YTi6Rh3(010) surface [Cmcm, #63] by RPBE => DFT-RPBE adsorption energy E_ads of O -1.92 eV
AlAs with 50% GaAs, doped with 10^20.1 cm⁻³ Hg, grown at 900 °C with anion share 0.75 by VASP (PBEsol) => log₁₀ of the free-hole density nh in cm⁻³ 20.10, supersaturation expressed as a chemical potential difference 0.501 eV
NiSn2 [Fm-3m, #225] by r2SCAN+rVV10 => mean atomic volume 19.8 A^3/atom
Ca2FeO3Cl [P4/nmm, #129] by r2SCAN+U+rVV10 => maximum on-site magnetic moment 3.76 μB, magnetic polarization J 0.00 T, energy of the lowest non-ferromagnetic order relative to the ferromagnetic state -228 meV per magnetic atom [lab value: ordered moment 3.89 μB (for Fe, at 4 K, by neutron diffraction, on a powder)]
K2SiF6:Mn⁴⁺ at 8 GPa by embedded-cluster CASCI(3,5) on r2SCAN orbitals => ⁴A_2g → ⁴T_2g absorption peak 2.597 eV, Stokes shift of the ⁴T_2 state 0.366 eV, emission energy 1.791 eV
20 µm thick 3C-C layer with a doping concentration of 5 × 10¹⁵ cm⁻³ by Quantum ESPRESSO (PBE) (remark: an upper limit) => log10 of the tunneling current density at breakdown -20 A/cm²
AsTeI [P3m1, #156] by r2SCAN+rVV10 => interlayer slip barrier per unit area 2.00 meV/Å², sliding barrier ΔE_slide (larger value if there are two inequivalent gaps) 2.00 meV/Å²
Mg3NiSi2 [Pmn21, #31] by r2SCAN => net magnetization 0.00 Bohr magnetons per atom
LaI2 [I4/mmm] by r2SCAN+rVV10 => mean atomic volume 36.1 A^3/atom [lab value: volume 35.81 Å³/atom (diffraction)]
Li3TaTe4 [P-43m, #215], start: r²SCAN by G0W0@r2SCAN => lowest direct Eg^QP (G0W0 from r2SCAN) 3.53 eV, direct QP gap minus fundamental QP gap (G_0W_0 from r2SCAN) 0.30 eV
BaSeS [Cc, #9] by HSE06 => computed direct gap Eg^dir 2.19 eV
NaLuO2 [R-3m, #166] by r2SCAN => D_calc 7.28 g/cm^3, E_compound − E_competing phases -141 meV/atom, cohesive energy 5.81 eV atom⁻¹